Computed values

At the r2SCAN+rVV10 level, trigonal CsPtIr₂Te₆ (P-31m, No. 162) shows a mean atomic volume of 36.1 Å³/atom.
At the r2SCAN level, hexagonal HfN (P6₃/mmc, No. 194) (non-spin-polarized) shows a mass density of 13.66 g cm⁻³, an atomization energy per atom of 7.39 eV per atom and a density of states at the Fermi energy of 0.255 per eV per atom. As measured, HfN (Fm-3m) has a density of 14 g/cm³ (theoretical density). As measured, HfN (NaCl type, Fm-3m) has a cohesive energy of 8.03 eV per atom.
According to r2SCAN, the (010) surface of K2CdZnP2 (Pmmn) has an E_surf of 0.42 J/m².
At the r2SCAN level, the (01-12) surface of CsSc2S3 (P-3m1) shows a workfunction of 2.25 eV.
According to HSE06, hexagonal Ba₃Ca₄H₁₂Br₂ (P-6, No. 174) has a calculated minimum direct band gap of 4.24 eV and a calculated band gap with SOC of 4.09 eV.
According to r2SCAN+rVV10, trigonal ZrTe₂ (P-3c1, No. 165) has a formation energy per atom of -1.03 eV per atom. In experiments on ZrTe2 (P-3m1), the formation enthalpy is -1.016 eV/atom (powder, 298.15 K, fluorine combustion calorimetry).
At the r2SCAN level, WOsB4 (Pmmn) shows a total magnetic moment per atom of 0.00 Bohr magnetons per atom.
At the r2SCAN+rVV10 level, the trigonal Zn(OH)F (0001) surface (P-3m1, No. 164) shows a depth of the valence band maximum below the vacuum level in semilocal DFT of 8.63 eV and a semilocal electron affinity χ = E_vac − EC of 4.97 eV.
At the r2SCAN+U ΔSCF, scaled to measurement level, barytocalcite BaCa(CO₃)₂ shows a predicted lowest Ce³⁺ 4f → 5d excitation energy of 3.53 eV.
At the r2SCAN level, the triclinic Ba₁₂Zn₁₁PdZr₂S₂₈ (001) surface (P1, No. 1) (remark: may be polar) shows an E_surf of 0.58 J/m².
According to r2SCAN+rVV10, cubic Ba₄HfBi₄ (P-43n, No. 218) has a G-modulus of 15 GPa and an E of 38 GPa.
According to DD-r2SCANH with spin-orbit coupling, YGaS3 (Ama2) has an offset of the lowest direct gap above the band gap computed with DD-r²SCANH of 0.00 eV.
At the r2SCAN level, the tetragonal Sc₄Os₃In (110) surface (P4/mmm, No. 123) shows an E_surf of 1.81 J/m².
According to r2SCAN, tetragonal Ti₂CO (P4/mmm, No. 123) has a mean atomic volume of 9.8 Å³/atom.
At the r2SCANh level, cubic LiIn₅Se₄S₄ (F-43m, No. 216) shows a formation energy per atom of -0.84 eV per atom.
At the r2SCAN+rVV10 level, CsCl-type LaTl (Pm-3m, No. 221) shows a total magnetic moment per atom of 0.00 Bohr magnetons per atom.
According to r2SCAN, trigonal Cs₃Bi₇O₉Te₃ (P-3, No. 147) has a mass density of 6.11 g cm⁻³, a signed distance to the hull of all other phases (positive above) of 25 meV per atom and an atomization energy per atom of 3.46 eV per atom.
At the r2SCAN level, the cubic Mg₃Pd₂₀Si₆ (111) surface (Fm-3m, No. 225) shows an E_ads(H) from r2SCAN of -0.35 eV.
At the HSE06 level, triclinic PbCd₁₅Ga₁₆O₁₆N₁₆ (P1, No. 1) shows a calculated energy band gap of 1.38 eV.
At the r2SCAN level, the trigonal BiRhTeO₆ (0001) surface (P-31c, No. 163) shows an E_surf of 0.76 J/m².
At the r2SCAN+rVV10 level, orthorhombic CaIn₂S₄ (Pnma, No. 62) shows a total magnetic moment per atom of 0.00 Bohr magnetons per atom.
According to r2SCAN, triclinic Cs₈Zr₄Ti₆Si₆O₃₅Te (P1, No. 1) has a formation energy per atom of -3.03 eV per atom.
At the r2SCAN level, tetragonal BaW₂₄Al₄Ge₂B₂₄ (P-42m, No. 111) shows a formation energy per atom of -0.36 eV per atom.
At the r2SCAN level, rhombohedral Co₂GeSi₃ (R-3m, No. 166) shows a mean atomic volume of 13.0 Å³/atom.
According to r2SCAN+rVV10, trigonal Sc₅GeTa₁₈S₃₆ (P312, No. 149) has a total magnetic moment per atom of 0.00 Bohr magnetons per atom.
At the r2SCAN level, hydrogen in an interstitial position in tetragonal Nb₂Ru₅SiB₂ (P4/mbm, No. 127) shows a binding energy of a single interstitial H atom of -0.29 eV, a ΔV_rel(H_i) of 2.7 Å³ and a change in the cell's net magnetic moment due to a single hydrogen interstitial of 0.00 Bohr magnetons.
According to r2SCAN, Ta6V13WS38 (P-3) has a formation energy per atom of -1.11 eV per atom.
At the r2SCAN level, tetragonal CaY₄Sb₄Te (P4/nmm, No. 129) shows a total magnetic moment per atom of 0.00 Bohr magnetons per atom.
According to r2SCAN, monoclinic Sn₃GeO₈ (C2/c, No. 15) has a formation energy per atom of -1.82 eV per atom.
At the r2SCAN+rVV10 level, tetragonal LaHgBi₂ (P4/mmm, No. 123) shows a mass density of 10.84 g cm⁻³, a signed distance to the hull of all other phases (positive above) of 20 meV per atom, an atomization energy per atom of 3.16 eV per atom and a density of states at the Fermi energy of 0.39 per eV per atom.
At the r2SCAN level, monoclinic GeO₂ (Cm, No. 8) shows a static relative permittivity of 12.4. When GeO2 (P42/mnm) is measured, the static permittivity is 14.5 (single crystal, in the basal plane, infrared reflectance).
According to r2SCAN+U, rhombohedral Ag₆Mo₂O₉ (R-3m, No. 166) has a mean atomic volume of 15.2 Å³/atom.